First-principles data

rock-salt BaSe in Fm-3m, at 0.5 GPa / PET-OMat-S+D3(BJ) (machine-learned potential) / volume per atom 35.6 Å^3/atom [expt.: BaSe (Fm-3m) at ambient pressure: volume 35.94 Å³/atom (diffraction)]
tetragonal InGa2PSb2 in I-4m2, No. 119 / GGA-PBE / volume per atom 28.7 Å^3/atom
SrGeO2, two-dimensional structure / WC (remark: doubtful: the pseudopotential, basis or grid may have caused an error) / electron band mass 2.62 m_0
rhombohedral CsCdAs3O6 in R3, No. 146 / GGA-PBEsol / C33 75.81 GPa / C44 12.43 GPa / Poisson's ratio (Voigt–Reuss–Hill average) 0.303 / polycrystalline longitudinal elastic wave velocity vl 3.088 km s⁻¹ / speed of sound (shear waves, polycrystal) 1.642 km s⁻¹ / ΘD (elastic) 201.6 K
cubic WO2 in Pa-3, No. 205, same cell size and shape as SnO2 / PET-OMAD-S (machine-learned potential) / VRH shear modulus G 25.10 GPa / E_Hill 72.43 GPa / C11 279.8 GPa / C12 175.7 GPa / C44 14.67 GPa / Poisson's ratio (Voigt–Reuss–Hill average) 0.443
orthorhombic CoPbGe2O7 in Cmcm, No. 63 / r²SCAN / maximum local spin moment 3.090 Bohr magnetons
trigonal ordered Sn0.25Si0.75O2 in P3, No. 143, +3% (0001) biaxial strain / GGA-PBEsol / elastic strain energy 5.385 meV per atom / average in-plane stress (tensile positive) 2.555 GPa
cubic CuIn in Pm-3m, No. 221 / GGA-PBE (remark: doubtful) / average vF 11.34 10⁵ m/s
orthorhombic Na2TaNbO6 in Pmm2, No. 25, 6 GPa / r²SCAN (remark: doubtful) / electron band mass 0.43 m_0
rhombohedral PbIn in R-3m, No. 166 / PET-OMAD-S (machine-learned potential) / volume per atom 28.0 Å^3/atom
trigonal CV2 in P-3m1, No. 164, +2.25% (0001) biaxial strain / MACE-MPA-0 (machine-learned potential) / elastic strain energy 12.58 meV per atom / average in-plane stress (tensile positive) 8.020 GPa
trigonal HfSi3C4 in P3m1, No. 156, 20 GPa / GGA-PBE / volume per atom 10.8 Å^3/atom